Computed values

Ga2SeS (P-6m2, #187), S_Se⁰ center, supercell size: 72 atoms by PBE0 → calculated widest gap near the Fermi level 2.637 eV, calculated gap between filled and empty levels 2.637 eV
YCl3 (C2/m, #12), nanosheet, 1-layer slab by DFT (PBE) → calculated band gap 5.0 eV
Ga6Al2TeSe7 (P3m1, #156), Si_Al center (site 2 of 2), x_Si = 16.7% by PBE+rVV10L (remark: doubtful) → net spin moment of the cell 0.493 μB, largest spin moment on one atom 0.067 μB
InGa3S4 (Pm) by DFT (PBEsol) → mean electronic relative permittivity 9.318, long-wavelength refractive index (mean over directions) 3.053
Al5P3As2(100) surface (Imm2, #44), film thickness 7.9 Å by PBE+D3(BJ) → electron affinity 4.2 eV
RuCoAl2(110) surface (P4/mmm, #123), film thickness 8.2 Å by LDA (VWN) → density of states within about 0.2 eV of the Fermi level 0.899 states/eV per atom
AgGaBr4 (Cmcm, #63) by DFT (LDA) (remark: doubtful) → hole mass (harmonic mean over directions) 1.772 m_e
ThSb2 (P4/nmm, #129) by DFT (r2SCAN) → volume 30 Å³/atom; vs measured: volume 28.97 Å³/atom (diffraction)
delafossite CuInO2 (R-3m), (11-20) surface, 8.4 Å film by DFT (r2SCAN) → surface energy 1.1 J/m2
NiPt3Si4 (I4mm, #107) by DFT (r2SCAN) → density of states within about 0.4 eV of the Fermi level 0.202 states/eV per atom
VW2SiGe5 (Cm) by MACE-MPA-0 (machine-learned potential) → bulk modulus 161 GPa
CdFeBr4 (C2/m, #12) by rVV10 → density of states within about 0.2 eV of the Fermi level 0.562 states/eV per atom, spin polarisation near the Fermi level -100 %, largest spin moment on one atom 3.471 μB
Zn6SeS2Te3 (P31m, #157), Ga_Zn center (next to 2 S, 1 Se and 1 Te), 1 out of 18 by DFT (PBEsol) → lattice constant a 7.097 Å, lattice constant c 6.674 Å, mean distance from the doped site to its 4 nearest neighbours 2.599 Å, change in volume per atom 1.113 %
AlGaN2(100) surface (P-4m2, #115), film thickness 14.1 Å by PBE0 → ionization energy 6.8 eV
NbW3S2Se6 (P3m1, #156), V_Se⁰ center (site 5 of 6), supercell size: 36 atoms by GFN1-xTB (tight binding) → density of states within about 0.4 eV of the Fermi level 0.389 states/eV per atom
RbPb2AsBr2(11-20) surface (P-6m2, #187), film thickness 8.6 Å by HSEsol → calculated smallest direct gap 1.323 eV
IrPtSi2(100) surface (Pmn2_1, #31), film thickness 7.1 Å by vdW-DF-cx (remark: doubtful: it includes the strain energy of another functional's geometry) → surface energy 2.3 J/m2
InGaSe2 (Cm, #8), nanosheet, 2-layer by PBE+D3(BJ) (remark: doubtful) → ionization energy 5.5 eV
tetragonal AgGaS2 by HSE06@PBE → calculated smallest direct gap 2.128 eV; vs measured: band gap 2.64 eV (chalcopyrite)
TiSiO4(010) surface (Cmmm, #65), film thickness 15.6 Å by MACE-MPA-0+D3(BJ) (machine-learned potential) → surface energy 1.2 J/m2
GaAlNAs(11-20) surface (R3m, #160), film thickness 5.3 Å by DFT (PBEsol) → surface energy 0.5 J/m2
sulvanite-type Cu3TaS4 by PET-OMat-S (machine-learned potential) → volume 21 Å³/atom
RbAgHfTe3 (P21/m), (010) surface, 12.5 Å film by DFT (PBEsol) → surface energy 0.3 J/m2
GaAlP2(11-20) surface (R3m, #160), film thickness 5.8 Å by PBE+D3(BJ) → ionization energy 5.6 eV
Li3PSe3S (Cm, #8) by DFT (PBE) (remark: doubtful) → mean electron effective mass 1.11 m_e
LaRu2P2(101) surface (I4/mmm, #139), film thickness 3.8 Å by DFT (PBEsol) → work function 4.5 eV
Be2Ir4GaAl (R-3m) by DFT (PBEsol) (remark: doubtful: the average over energy may be far from the value at the Fermi level itself, and can even change the other way) → density of states within about 0.4 eV of the Fermi level 0.305 states/eV per atom
MoAs2(100) surface (I4/mmm, #139), film thickness 8.4 Å by DFT (PBE) → density of states within about 0.2 eV of the Fermi level 0.778 states/eV per atom
GeSiCSn (R3m), As substituting for Sn, 1 in 7 by DFT (r2SCAN) (remark: doubtful: it includes the strain energy of another functional's geometry) → substitution energy 1.8 eV
zinc blende CdTe, As_Te center, 1 out of 16 by MACE-MPA-0 (machine-learned potential) → substitution energy 0.8 eV
YTh3N4 (Pm-3m, #221) by DFT (LDA) (remark: doubtful) → energy of mixing from ThN and YN in the Fm-3m structure 18.73 meV/atom
HfZrTi2O8 (P2, #3), V_O⁰ center (site 1 of 4), 24-atom supercell, elemental reference states by DFT (PBE) (remark: doubtful: it includes the strain energy of another functional's geometry) → formation energy 5.7 eV